C9H8INO2S (P-1): calculated and measured properties

Volume. Calculations give 12.1 Å³/atom with PET-MAD-S 1.6+D3(BJ) (machine-learned potential), 11.94 Å³/atom with r²SCAN+D3(BJ), 11.81 Å³/atom with rVV10, 11.75 Å³/atom with r²SCAN+rVV10 and 12.07 Å³/atom with HSE06+D3(BJ). Measurements give 12.69 Å³/atom (298 K, diffraction).